monoclinic HfMoZrTiO8 [P2] by PBEsol => formation energy -2.97 eV per atom
Zn2SSe [P-4m2] by PET-OMAD-S+D3(BJ) (machine-learned potential) => formation energy -0.73 eV per atom
orthorhombic Ag3Sb [Pmm2] by PET-OMat-S (machine-learned potential) => formation energy 0.06 eV per atom [measured: formation enthalpy = 1.13 kJ/mol (powder, EMF of galvanic cells against temperature)]
HfTi2Ta2N5 [R3m] by RPBE (remark: doubtful: it includes the strain energy of another functional's geometry) => formation energy -1.20 eV per atom